Calculations on a (010)-oriented surface of HfPtSi2 (Pmn21, #31) (5.7 Å thick layer) with r²SCAN+rVV10 (remark: doubtful) yield a DOS near E_F (about ±0.2 eV) of 0.353 states/eV per atom.

With rev-vdW-DF2, we obtain for Ta2AgF12 (P-1, #2) an enthalpy of formation of -2.86 eV per atom.

Calculations on the point defect Co(i) (q = 0) in Zr3CoPtNiAl3 (P3, #143) (periodic cell with 27 atoms) with r2SCAN (remark: doubtful: the average over energy may be far from the value at the Fermi level itself, and can even change the other way) yield a DOS near E_F (about ±0.4 eV) of 0.508 states/eV per atom.

With r2SCAN, we obtain for Ca2MgCu3Sn4 (C222, #21) a DOS near E_F (about ±0.4 eV) of 0.347 states/eV per atom.

Calculations on Cr substituting for Zn in ZnTe (P6422) (1 in 12) with r2SCAN yield an energy of substitution of 0.65 eV.

Calculations on a (100)-oriented surface of LaRhPF (P4/nmm, #129) (5.8 Å thick layer) with r²SCAN+SOC (remark: doubtful: it includes the strain energy of another functional's geometry) yield a surface energy σ of 1.27 J/m^2.

With r2SCAN, we obtain for FeCoZn (I4mm) a DOS near E_F (about ±0.2 eV) of 0.647 states/eV per atom, a mean magnitude of the group velocity on the Fermi surface of 3.812 10⁵ m/s, a spin polarization near the Fermi level of -54.14 % and a highest spin magnetic moment among all atomic sites of 3.016 μ_B.

Calculations on a (100)-oriented surface of In4GaP4Sb (Imm2, #44) (4.2 Å thick layer) with SevenNet-0 (machine-learned potential) yield a surface energy σ of 0.40 J/m^2.

Calculations on the point defect v(S) (q = 0) (next to 1 Al, 2 Cr and 1 Zn) in ZnCrAlS4 (Imma, #74) (periodic cell with 28 atoms) with vdW-DF-cx yield a total spin moment m_s of the cell of 12 μ_B and a highest spin magnetic moment among all atomic sites of 3.105 μ_B.

Calculations on Co2PtNi2 (I4/mmm, #139) with EAM (force field) (remark: without LO-TO splitting) yield a highest Γ-point phonon frequency of 297 cm^-1.

With r2SCAN, we obtain for RhBiS2 (R-3m) a DOS near E_F (about ±0.4 eV) of 0.190 states/eV per atom.

Calculations on Ag3RhPt5 (Fmm2, #42) with r2SCAN yield a DOS near E_F (about ±0.4 eV) of 1.134 states/eV per atom, an isotropic shear modulus μ (Hill approximation) of 60.36 GPa, a VRH Young's modulus of 164.3 GPa, an alloy formation enthalpy from the I4/mmm parent compounds Rh4Pt5 and Ag4Pt5 of 55.41 meV per atom, a Poisson's ratio (Hill) of 0.361 and a speed of sound (longitudinal, polycrystalline) of 4.097 km/s.

Calculations on a (010)-oriented surface of CuGaSTe (Cc, #9) (12.0 Å thick layer) with HSE06 yield a calculated lowest direct bandgap of 2.254 eV.

With r2SCAN, we obtain for a (110)-oriented surface of MgZn2Te3 (C2221, #20) (17.7 Å thick layer) a calculated lowest direct bandgap of 2.238 eV.

With r²SCAN+SOC, we obtain for Pd5Se2 (P-1, #2) a DOS near E_F (about ±0.4 eV) of 0.596 states/eV per atom.

Calculations on the point defect Ga(As) (q = 0) (site 1 of 6) in Ga6AlAs6Sb (R3m, #160) (42-atom cell, μ_i = μ_i(pure element)) with LDA (remark: doubtful: it includes the strain energy of another functional's geometry) yield an energy of formation of 1.66 eV.

With EV93, we obtain for FeSeO4 (Pmn21, #31) (remark: not the ground state) a highest spin magnetic moment among all atomic sites of 3.647 μ_B.

Calculations on a (100)-oriented surface of Ga2AlAs3 (C2, #5) (6.0 Å thick layer) with PBEsol yield a surface energy σ of 0.81 J/m^2.

With r2SCAN, we obtain for a (100)-oriented slab of La3GeN (thickness t ≈ 10 Å (ordered-cell indices)) a work function φ of 2.06 eV.

Calculations on the (010) surface of Cd4ZnSeTe4 (Cm) (4.5 Å film) with MS0 yield an ionization potential of 5.56 eV.

Calculations on a (001)-oriented surface of Ir2Ni (Pnma, #62) (3.9 Å thick layer) with HSE06 yield a work function φ of 4.58 eV.

Calculations on a (11-20)-oriented surface of V4AuAsN2 (P-6m2, #187) (7.5 Å thick layer) with PBEsol yield a DOS near E_F (about ±0.2 eV) of 0.825 states/eV per atom.

With PBEsol, we obtain for In2VO5 (Cmcm) a mean atomic volume of 13.1 Å³/atom. As measured, In2VO5 (Pnma) has a volume of 11.62 Å³/atom (diffraction).

With PBEsol, we obtain for a (11-20)-oriented surface of Pb3Sn2Se4Te (R3m, #160) (8.6 Å thick layer) a surface energy σ of 0.32 J/m^2.

Calculations on a neutral Nb-on-Zr antisite (site 1 of 2) in Zr4NbN5 (R-3m) (30-atom cell) with r2SCAN yield an avg. 1NN radial relaxation around the defect (+ outward, − inward) of 0.041 angstrom and a greatest distance moved by any host atom of 0.201 angstrom.

Calculations on V6GeSb (Pm-3, #200) with r2SCAN yield a DOS near E_F (about ±0.4 eV) of 1.068 states/eV per atom.

With HSE06, we obtain for vanadium replacing Ti in Ti4Ir7Si6 (Im-3m, #229) (1 of 8 replaced) a DOS near E_F (about ±0.4 eV) of 0.297 states/eV per atom, a spin polarization near the Fermi level of -1.80 %, a total spin moment m_s of the cell of 1.869 μ_B and a highest spin magnetic moment among all atomic sites of 2.084 μ_B.

Calculations on the point defect v(Ta) (q = 0) in Ti2TaSn (P42/mmc, #131) (periodic cell with 32 atoms) with HISS yield a DOS near E_F (about ±0.4 eV) of 0.897 states/eV per atom.

With AM05, we obtain for the point defect F(O) (5-fold site) in Rb3FeO3 (C2/m, #12) (1 of 12 replaced) a total spin moment m_s of the cell of 1 μ_B and a highest spin magnetic moment among all atomic sites of 3.669 μ_B.

With LDA, we obtain for a (001)-oriented surface of monoclinic MnGeO3 (7.7 Å thick layer) (remark: not the ground state; doubtful: it includes the strain energy of another functional's geometry) a surface energy σ of 1.41 J/m^2.

With r²SCAN+SOC, we obtain for Ba3Ca (P4/mmm, #123) a DOS near E_F (about ±0.2 eV) of 1.446 states/eV per atom.

Calculations on Bi substituting for Te (next to 3 Hf) in a sheet of Hf2TiSe2Te4 (1 in 12) with r2SCAN yield a lattice parameter a of 3.825 angstrom, a b-axis lattice constant of 20.02 angstrom, a thickness excluding van der Waals radii of 3.845 angstrom, an average nearest-neighbor distance at the 3-coordinate dopant site of 3.036 angstrom and a relative change in area per atom of -0.943 %.